First-principles data

GGA-PBEsol gives the (11-20) surface plane of O3-type sodium thiochromite (7.1 Å thick film) (remark: doubtful: the gap is so narrow that the bands may be crossed or inverted) a calculated E_gap of 0.05 eV.
HSEsol predicts that PdPt3Se4S4 (P-1) has a calculated E_gap of 1.44 eV.
HSE06@PBE predicts that LaSiGeTaO8 (I-4m2) has a calculated E_gap of 5.07 eV.
LDA predicts that the (100) surface plane of monoclinic cobalt monogermanide (11.4 Å thick film) has a calculated E_gap of 0.00 eV. As measured, bulk CoGe (P213) has a band gap of 0 eV (metallic, no gap).
r2SCAN+D3(BJ)-ATM gives the (110) surface plane of ordered Ti0.5Zr0.5C (P4/mmm) (6.8 Å thick film) a calculated E_gap of 0.00 eV.
vdW-DF-C09 predicts that the (11-20) surface of AuCrO2 (R-3m) (4.6 Å film) (remark: doubtful: the gap is so narrow that the bands may be crossed or inverted) has a calculated E_gap of 0.12 eV.
HSE06@PBE predicts that an ultrathin sheet of cadmium dichloride (R-3m) (number of layers: 3) has a calculated E_gap of 4.94 eV. In experiments on bulk CdCl2 (R-3m), the band gap is 6.4 eV (single crystal, near-normal-incidence reflectance).
GGA-PBEsol predicts that the (100) surface plane of WCrSi4 (Cmmm) (9.0 Å thick film) (remark: doubtful) has a calculated E_gap of 0.00 eV.
PBE+D4 gives the (110) surface plane of sphalerite-type cadmium(II) selenide (8.6 Å thick film) a calculated E_gap of 1.38 eV. Experiment gives bulk CdSe (sphalerite, F-43m) a band gap of 1.7 eV (300 K, direct).
GLLB-SC predicts that the (11-20) surface of wurtzite ZnTe (P63mc) (8.6 Å film) has a calculated E_gap of 3.46 eV. Measurements on ZnTe (P63mc) find an optical gap of 3.13 eV (nanostructure, 1.5 nm, (11-20) face, UV-Vis absorption).
AM05 gives ZrMoCN (P3m1) a calculated E_gap of 0.00 eV.
GGA-PBE predicts that Zr2HfSnTe8 (P2/m) has a calculated E_gap of 0.00 eV.
HSE06@PBE gives the (010) surface plane of Ga3Sb2P (Imm2) (18.7 Å thick film) a calculated E_gap of 0.82 eV.
GGA-PBE gives Co2SiGe (P4/mmm) a calculated E_gap of 0.00 eV.
GGA-PBE gives the (110) surface plane of Pb2OFCl (Cmme) (5.3 Å thick film) a calculated E_gap of 3.02 eV.
HSE06@PBE predicts that the (100) surface plane of GeZrO4 (Cmmm) (6.6 Å thick film) has a calculated E_gap of 3.24 eV.
LDA predicts that MnP-type tungsten monophosphide (Pnma) has a calculated E_gap of 0.00 eV. Measurements on it find a band gap of 0 eV (a metal, no gap).
rev-vdW-DF2 gives an ultrathin sheet of Zn3SiSe (P3m1) (number of layers: 2) a calculated E_gap of 0.00 eV.
HSE gives the (110) surface plane of zinc-blende gallium(III) antimonide (13.2 Å thick film) a calculated E_gap of 0.95 eV. As measured, bulk GaSb (sphalerite, F-43m) has a band gap of 0.72 eV (at Γ).
LDA gives the (110) surface plane of zinc-blende gallium mononitride (F-43m) (8.0 Å thick film) a calculated E_gap of 1.56 eV. In experiments on bulk GaN (zincblende, F-43m), the band gap is 3.3 eV (direct).
PW91 predicts that rock-salt CaS (Fm-3m) has a calculated E_gap of 2.40 eV. In the lab, CaS (Fm-3m) shows a band gap of 4.5 eV.
vdW-DF-C09 gives the (100) surface of CoNi2Si6 (Immm) (3.8 Å film) a calculated E_gap of 0.00 eV.
HSE gives the (100) surface plane of ordered NbAs0.5P0.5 (Pmm2) (11.8 Å thick film) a calculated E_gap of 0.00 eV.
GGA-PBE gives ordered Na0.5Li0.5NbO3 (R3) a calculated E_gap of 3.24 eV.